{"compound": "CaZn5O6", "space_group": "Cm", "method": "MACE-MPA-0 (machine-learned potential)", "atomic volume [Å^3/atom]": 13.2}
{"compound": "TaSbO5", "space_group": "Pmc21", "method": "r²SCANh", "computed smallest direct gap [eV]": 2.108}
{"compound": "Sc2Au2O3Se3", "space_group": "C2", "system": "+1% [100] uniaxial strain", "method": "PET-OMAD-S+D3(BJ) (machine-learned potential)", "atomic volume [Å^3/atom]": 16.8}
{"compound": "Ti3W2Cu5", "space_group": "P3m1", "system": "10 GPa", "method": "r²SCAN", "remark": "doubtful: the average over energy may be far from the value at the Fermi level itself, and can even change the other way", "density of states N(E) averaged over approximately EF ± 0.2 eV [states/eV per atom]": 0.852}
{"compound": "BaSiCS", "system": "2D sheet, in the PbSiCS lattice", "method": "PBEsol", "remark": "doubtful", "ionization potential [eV]": 4.70}
{"compound": "In3ScO6", "space_group": "R-3", "system": "12% unlike-species pairs, R-3 ordering", "method": "PBEsol", "atomic volume [Å^3/atom]": 12.4}
{"compound": "Cu3NbSe2S2", "space_group": "Cmm2", "system": "-1% equibiaxial strain in (001)", "method": "GLLB-SC", "me* [mₑ]": 1.12}
{"compound": "ScVBr6", "space_group": "P-31m", "method": "HSE06", "max. atomic spin moment ms [μB]": 1.881}
{"compound": "rutile FeF2", "space_group": "P42/mnm", "system": "+1% equibiaxial strain in (001)", "method": "r²SCAN", "atomic volume [Å^3/atom]": 12.1, "experiment": "unstrained FeF2 (P42/mnm): volume 12.17 Å³/atom (diffraction)"}
{"compound": "rhombohedral BaTiO3", "system": "+2% [0001] uniaxial strain", "method": "GW (G₀W₀@LDA)", "computed band gap [eV]": 4.53, "experiment": "unstrained BaTiO3 (P4mm): band gap 3.4 eV (bulk)"}
{"compound": "InScO3", "space_group": "P63/mmc", "method": "PBE", "D_calc [g/cc]": 5.235, "average nearest-neighbor distance ⟨dNN⟩ [Å]": 2.103, "unit-cell parameter a [Å]": 3.461, "unit cell dimension c [Å]": 12.71, "average nearest-neighbor distance at the 5-coordinate Sc site [Å]": 2.051}
{"compound": "ordered Cd0.5Zn0.5O", "space_group": "P-4m2", "method": "PBE", "D_calc [g/cc]": 5.981, "average nearest-neighbor distance ⟨dNN⟩ [Å]": 2.069, "unit-cell parameter a [Å]": 3.424, "unit cell dimension c [Å]": 4.968, "average nearest-neighbor distance at the 4-coordinate O site [Å]": 2.120}
{"compound": "AlIn2P2As", "space_group": "I-4m2", "method": "PBE", "elastic stiffness constant C13 [GPa]": 47.23, "elastic stiffness constant C33 [GPa]": 90.32, "elastic stiffness constant C44 [GPa]": 41.65}
{"compound": "α-quartz SiO2", "method": "PBEsol", "me* [mₑ]": 0.50, "experiment": "SiO2 (amorphous): electron mass 0.5 m_e (film, tunnelling effective mass, thermally grown thin oxide, Fowler-Nordheim tunnelling)"}
{"compound": "BaSrPb2O6", "space_group": "P4/mmm", "method": "SevenNet-0 (machine-learned potential)", "lowest optical phonon frequency at Γ (imaginary shown as negative) [1/cm]": -97.28}
{"compound": "ReNiP", "space_group": "P-62m", "system": "in the MnNiP lattice", "method": "LDA", "density of states N(E) averaged over approximately EF ± 0.2 eV [states/eV per atom]": 0.428}
{"compound": "ZrTi2GeO8", "space_group": "Cm", "system": "applied [100]–[010] shear of +1.5%", "method": "LDA", "strain-induced change in total energy [meV/atom]": 0.277, "τ_shear [GPa]": 0.514}
{"compound": "ScGaO3", "space_group": "R32", "system": "+1.2% equibiaxial strain in (0001)", "method": "PBE", "computed band gap [eV]": 3.49}
{"compound": "AlN", "space_group": "F-43m", "system": "+0.8% [111] uniaxial strain", "method": "PW91", "atomic volume [Å^3/atom]": 10.8, "experiment": "unstrained AlN (P63mc): volume 10.43 Å³/atom (diffraction)"}
{"compound": "Cu2FeSnS4", "space_group": "Fmm2", "method": "LDA", "atomic volume [Å^3/atom]": 18.4, "experiment": "Cu2FeSnS4 (P-42m): volume 19.84 Å³/atom (diffraction)"}
{"compound": "ordered AlAs0.5Sb0.5", "space_group": "R3m", "system": "applied [1-100]–[0001] shear of +1.5%", "method": "PET-OMat-S+D3(BJ) (machine-learned potential)", "strain-induced change in total energy [meV/atom]": 0.496, "τ_shear [GPa]": 0.413}
{"compound": "CrSnTe3", "space_group": "R-3", "method": "rev-vdW-DF2", "D_calc [g/cc]": 6.239, "average nearest-neighbor distance ⟨dNN⟩ [Å]": 2.769, "unit-cell parameter a [Å]": 7.086, "unit cell dimension c [Å]": 20.33, "average nearest-neighbor distance at the 4-coordinate Sn site [Å]": 2.809}
{"compound": "InGaSbAs3", "space_group": "P3m1", "system": "in the InGaAlAs3 lattice", "method": "WC", "density of states N(E) averaged over approximately EF ± 0.2 eV [states/eV per atom]": 0.486}
{"compound": "Na3HfF8", "space_group": "Cmcm", "method": "SevenNet-l3i5+D3(BJ) (machine-learned potential)", "formation energy per atom [eV per atom]": -3.06}
{"compound": "BiSbSe3", "space_group": "C2/m", "method": "PBE+D3(BJ)", "modulus of rigidity (Hill average) [GPa]": 24.67, "Hill Young's modulus EH [GPa]": 61.35}
{"compound": "Ge2ZrNbO6", "space_group": "Amm2", "method": "MACE-MPA-0 (machine-learned potential)", "bulk modulus B0 [GPa]": 80}
{"compound": "B82 Ni2In", "method": "PBEsol", "unit-cell parameter a [Å]": 4.250, "unit cell dimension c [Å]": 5.164, "D_calc [g/cc]": 9.546, "average nearest-neighbor distance ⟨dNN⟩ [Å]": 2.497, "experiment": "a = 4.19, c = 5.15 Å (β, B8)"}
{"compound": "AlB2As3", "space_group": "P-6m2", "method": "PBE+D3(BJ)", "D_calc [g/cc]": 4.301, "average nearest-neighbor distance ⟨dNN⟩ [Å]": 2.096, "unit-cell parameter a [Å]": 3.389, "unit cell dimension c [Å]": 21.21, "average nearest-neighbor distance at the 3-coordinate As site [Å]": 2.158}
{"compound": "L10 MnGa", "system": "6 GPa", "method": "PBE", "remark": "without LO-TO splitting", "highest Γ-point phonon frequency [1/cm]": 280}
{"compound": "TaP", "space_group": "I41md", "system": "-4.5% uniaxial strain along [100]", "method": "PBEsol", "remark": "without LO-TO splitting", "highest Γ-point phonon frequency [1/cm]": 414, "experiment": "unstrained TaP (non-centrosymmetric body-centred tetragonal (NbAs type), I41md): highest zone-centre phonon 410.9 cm⁻¹ (single crystal, 300 K, polarized micro-Raman)"}
{"compound": "Pt3NiGeSi3", "space_group": "Pm", "method": "RPBE", "density of states N(E) averaged over approximately EF ± 0.2 eV [states/eV per atom]": 0.277}
{"compound": "SiGe", "space_group": "Pmm2", "method": "GFN1-xTB (tight binding)", "shear sound speed (polycrystalline) [km s⁻¹]": 3.317, "Debye characteristic temperature from elastic data [K]": 386.4}